DFT results

tetragonal dizirconium silicide (Zr2Si) (P4/nmm, #129)
functional: r2SCAN
average volume per atom: 19.6 Å^3/atom
measured: Zr2Si (I4/mcm): volume 19.39 Å³/atom (diffraction)

ZrS3 (P21/m)
functional: GFN1-xTB (tight binding)
remark: doubtful: it relaxed to a cell whose proportions differ from the given one's by over 8%
hole effective mass m_h* harmonically averaged over directions: 1.386 m_0
measured: hole mass 0.87 m_e (along b, nano-ARPES)

Li2HgSiSe3Te (Cc)
functional: PBEsol
m_e*: 0.11 m_0

tetragonal Au1 Br4 Cl2 Cs2 Cu1 (I4/mmm, #139), -2% [100] uniaxial strain
functional: HSE06
average volume per atom: 33.4 Å^3/atom